Task: estimate the DFT-r2SCAN result for lithium nitrate (R32).
Answer: V/N 9.9 Å^3/atom

Task: estimate the DFT-HSE06 result for NbMoPd (P4/nmm) (+2% biaxial strain in the (001) plane).
Answer: V/N 16.3 Å^3/atom

Task: estimate the DFT-PBEsol result for Na2LiAg2AuC6 (C2).
Answer: V/N 19.4 Å^3/atom

Q: What does DFT (LDA) give for Ag5Pt (Pmmm)?
A: The V/N is 15.8 Å^3/atom.

Q: What does PET-OMAD-S (machine-learned potential) give for NaHClBr (Cm) (biaxially strained by +1.5% in the (100) plane)?
A: The V/N is 25.8 Å^3/atom.

Task: estimate the rigid-ion Morse (force field) result for MgZn2O3 (Immm) (remark: doubtful: it relaxed to a cell whose proportions differ from the given one's by over 8%).
Answer: V/N 10.2 Å^3/atom

Task: estimate the DFT-r2SCAN result for Hf3ZrV4Ge4 (I4mm).
Answer: V/N 16.5 Å^3/atom

Q: What does LAK give for aluminum arsenide (uniaxially strained by -1.5% along [110])?
A: The V/N is 23.3 Å^3/atom.
When unstrained AlAs (F-43m) is measured, the volume is 22.67 Å³/atom (diffraction).